First-principles data

We ran r2SCAN+rVV10 on the (010) facet of CsGaC9Te2 (space group P2/m, no. 10) and found that its surface energy is 0.08 J/m². When EuZn15Ge16As24P8 (space group P1, no. 1) is calculated with r²SCAN (remark: the magnetic order is undecided), the largest atomic moment is 6.71 μB, the magnetisation is 0.06 T and the lead of parallel spins over the best other order is 0.0 meV per magnetic atom. We ran HSEsol on Cu16TcB15S32 (space group P-4, no. 81) and found that its volume is 14.1 Å³ per atom. When Mg9W12(OH)2S24Br16 (space group P3, no. 143) is calculated with r²SCAN, the formation energy is -1.27 eV per atom. We ran r²SCAN on ThAgZn (space group P63/mmc, no. 194) and found that its density is 10.16 g/cm³, its energy above competing phases is 24 meV/atom, its cohesive energy is 3.64 eV/atom and its states at Fermi level is 0.85 per eV per atom. We ran r²SCAN on the (100) facet of LiCuBeSnS4 (space group I-4, no. 82) and found that its surface energy is 0.86 J/m². When Cs2AsSe2 (space group C2/m, no. 12) is calculated with HSE06+D3, the calculated band gap is 2.28 eV. When ZnIn2GeN4 (space group Pna21, no. 33) is calculated with DD-RSH-CAM with spin-orbit coupling, the calculated excess of the least direct gap over the band gap by DD-RSH-CAM is 0.00 eV. When Nb6W5Pd (space group P4/mmm, no. 123) is calculated with r²SCAN, the volume is 16.8 Å³ per atom. When CsLa8Au2Sn2As5Te2 (space group R-3m, no. 166) is calculated with r2SCAN+rVV10, the bulk modulus is 60 GPa. We ran r²SCAN on the (021) facet of Ca3SnTe4 (space group Cmmm, no. 65) and found that its ionization potential is 4.77 eV. When α-GaGeTe is calculated with r2SCAN+rVV10, the net magnetic moment is 0.00 μB per atom. When TlAl3(BO3)4 (space group R32) is calculated with r2SCAN+rVV10, the net magnetic moment is 0.00 μB per atom. When Ta2WSn (space group P4/nmm, no. 129) is calculated with r²SCAN, the density is 14.78 g/cm³, the cohesive energy is 6.72 eV/atom and the states at Fermi level is 0.667 per eV per atom. When silicon at the phosphorus position (SiP) in Al14As3P11 (space group P3, no. 143) is calculated with the study of a defect (r2SCAN+rVV10, against HSE06's band edges, with one trapped carrier's self-interaction removed), the defect's formation energy in mid-gap, under the growth that favours it is 0.95 eV. We ran r²SCAN on the neutral carbon vacancy (VC) in HfTaC2 (space group P63/mmc, no. 194) (C-rich) and found that its formation energy is 0.53 eV. We ran r²SCAN on W4CoNiB4 (space group Pmmm, no. 47) and found that its shear modulus is 221 GPa and its Young's modulus is 549 GPa. When Ga3Si4S3 (space group P-3m1, no. 164) is calculated with r2SCAN+rVV10, the formation energy is -0.43 eV per atom. When Sc3CdB4Sb2 (space group P-3m1, no. 164) is calculated with r²SCAN, the volume is 16.4 Å³ per atom. We ran r2SCAN+rVV10 on BaLa3SbTe3 (space group R3m, no. 160) and found that its density is 6.11 g/cm³, its energy above competing phases is 16 meV/atom, its cohesive energy is 4.99 eV/atom and its states at Fermi level is 0.42 per eV per atom. We ran HSE06+MBD-FI (on r2SCAN+D4's structures) on CuAl2O3(OH) (space group P21/m, no. 11) (scheme: MBD-FI, parts: layers) and found that its exfoliation energy in HSE06+MBD-FI is 106.7 meV/Å². When Mn3In2Cl8 (space group R-3m, no. 166) is calculated with r2SCAN+rVV10, the formation energy is -1.43 eV per atom. We ran r2SCAN+rVV10, against HSE06's band edges on an interstitial hydrogen atom (H(i)) in In2AlSb3 (space group Cmc21, no. 36) and found that its defect's donor level, below the conduction-band bottom is 0.67 eV, its defect's acceptor level, above the valence-band top is 0.33 eV, its defect's deepest level, from the nearer band edge is 0.33 eV and its formation energy of interstitial H⁺ at the valence-band top is 1.52 eV. We ran HSE on K2BiNbO6 (space group Pmc21, no. 26) and found that its calculated band gap is 0.91 eV. We ran r²SCAN on Zr2MnZn (space group Fm-3m, no. 225) and found that its density is 6.68 g/cm³, its energy above competing phases is 135 meV/atom, its cohesive energy is 4.10 eV/atom and its states at Fermi level is 1.05 per eV per atom. When the (01-12) surface of Sr7O(AsO4)4 (space group R-3m) is calculated with r²SCAN, the surface energy is 0.58 J/m². We ran r2SCAN+rVV10 on Cd3I5 (space group P3m1, no. 156) and found that its net magnetic moment is 0.00 μB per atom. In experiments on SnHPO3 (Cc), the volume is 14.62 Å³/atom (295 K, diffraction). We ran r²SCAN on SnHPO3 (space group R3) and found that its volume is 17.2 Å³ per atom. We ran r²SCAN on Li2SrRuSi (space group Cmcm) and found that its elongation of the equilibrium shape is 1, its flatness of the equilibrium shape is 2.68, its share of the equilibrium shape on its main form of face is 52 %, its mean surface energy of the equilibrium shape is 0.58 J/m², its formation energy of a 5 nm particle is -0.212 eV per atom and its sphericity of the equilibrium shape is 0.80. We ran r²SCAN on Sc5HfTaN8 (space group Immm, no. 71) and found that its volume is 12.0 Å³ per atom. We ran HSE on HfGe3O8 (space group P2/c, no. 13) and found that its calculated least direct gap is 4.76 eV. We ran r2SCAN+rVV10 on Th2CN (space group R-3m) and found that its formation energy is -1.14 eV per atom.